Computed values

r²SCAN run on SnZn₂Al₃ [P4/mmm] finished: volume = 17.5 Å³/atom
PET-OMat-S+D3(BJ) (machine-learned potential) run on MgTe [R3̄m] finished: volume = 31.8 Å³/atom [experimental value: MgTe (P63mc): volume 32.42 Å³/atom (diffraction)]
PET-OMat-S+D3(BJ) (machine-learned potential) run on Bi₂P₂Te₄I₃Br [Cm] finished: volume = 32.8 Å³/atom
PET-OMat-S (machine-learned potential) run on LuLi₂O₆I [R3̄], 8 GPa finished: volume = 10.8 Å³/atom